r²SCAN gives HfWN2 (P-6m2) (at 2 GPa) (remark: doubtful) a longest N–neighbour distance in the first coordination sphere of 2.580 Å.
MACE-MPA-0 (machine-learned potential) gives Cs6AuCuO2 (P-6m2) a K0 of 12 GPa.
GGA-PBEsol gives a sheet of SnI2 a mean in-plane stiffness (2D Young's modulus) of 15.08 N/m.
GGA-PBE predicts that Sn3Si5 (C2/c) (-2.4% axial strain in the [100] direction) has a longest Si–neighbour distance in the first coordination sphere of 2.640 Å and a mean strain normal to the load axis of 0.511 %.
r2SCAN+D3(BJ) predicts that demicheleite-(I) (bismuth thioiodide) (-4.5% axial strain in the [100] direction) has an average electron effective mass of 0.37 m_0.
GGA-PBEsol gives VNbO4 (Cmmm) ((001)-plane biaxial strain: +1.6%) an atomic volume of 11.0 Å³ per atom.
DFT-LDA gives TiSiC2 (P3m1) (biaxially strained by +2% in the (0001) plane, cell otherwise fixed) (remark: doubtful) a static dielectric constant κ of 19.8.
PET-MAD-S 1.6 (machine-learned potential) gives SnPSe3 (P2_1/c) (-2% axial strain in the [100] direction) an atomic volume of 26.5 Å³ per atom. Experiment gives unstrained SnPSe3 (P21/c) a volume of 25.25 Å³/atom (diffraction).
DFT-LDA predicts that hexagonal close-packed zinc metal has an atomic volume of 13.6 Å³ per atom. In experiments on it, the volume is 15.21 Å³/atom (diffraction).
GGA-PBE gives Ni2In3 (P-3m1) (+2% biaxial strain in the (0001) plane) a strain perpendicular to the (0001) plane of -1.224 %.
SevenNet-l3i5 (machine-learned potential) gives Zn2HfSnO6 (R3) a single-crystal elastic constant C44 of 65.79 GPa, a Poisson's ratio (Hill) of 0.313, an aggregate compressional wave velocity VP of 5.901 km/s, a speed of sound (shear waves, polycrystal) of 3.080 km/s and a Debye characteristic temperature from elastic data of 450.3 K.
GGA-PBE gives PbSnSeTe (P4/mmm) ((001)-plane biaxial strain: +2.4%) a strain perpendicular to the (001) plane of -0.357 %.
MACE-MPA-0 (machine-learned potential) gives LaScO3 (C2/m) (-0.5% biaxial strain in the (100) plane) an energy relative to the unstrained structure of 0.497 meV/atom and a direction-averaged in-plane stress σip (positive for tension) of -0.966 GPa.
PET-OMat-S (machine-learned potential) gives CrGaO3 (R32) an atomic volume of 10.2 Å³ per atom.
r2SCAN+rVV10 gives YAl4GaN6 (P3m1) (remark: doubtful) a mh* (harmonic average over directions) of 0.884 m_0.
GGA-PBEsol predicts that HfWCSi (R3m) (-1.6% biaxial strain in the (0001) plane) has an atomic volume of 13.8 Å³ per atom.
GGA-PBEsol predicts that In4AlN5 (C2/m) has an atomic volume of 11.8 Å³ per atom.
GGA-PBEsol gives ZrSiGe2 (P-4m2) an atomic volume of 24.4 Å³ per atom.
PET-OMat-S (machine-learned potential) predicts that Co2Cu2InTl (P-6m2) has a single-crystal elastic constant C11 of 6.83 GPa, a single-crystal elastic constant C12 of 277.0 GPa, a single-crystal elastic constant C13 of 44.48 GPa, a single-crystal elastic constant C33 of 221.7 GPa and a single-crystal elastic constant C44 of 19.01 GPa.
r²SCAN predicts that SiGe (C2/c) (at 1.5 GPa) has a mh* (harmonic average over directions) of 0.164 m_0.
r²SCAN gives LiCl (Pm-3m) a ΔHf of -1.77 eV/atom. In the lab, LiCl (Fm-3m) shows a formation enthalpy of -93.81 kcal/mol.
GGA-PBEsol gives Sn4SeSTe2 (P4/mmm) a calculated bandgap of 0.00 eV.
GGA-PBEsol predicts that D03 Fe3Ga has a calculated density of 8.663 g/cm3, an avg. NN distance rNN of 2.454 Å, a lattice constant a of 5.666 Å and an average of the 8 shortest interatomic distances from the Ga site of 2.454 Å. Experiment gives Fe3Ga (Fm-3m) a = 5.812 Å.
GGA-PBEsol predicts that 3C-aluminium nitride has a static dielectric constant κ of 8.4. Experiment gives AlN (F-43m) a static permittivity of 8.07 (film, from the ellipsometric dielectric function).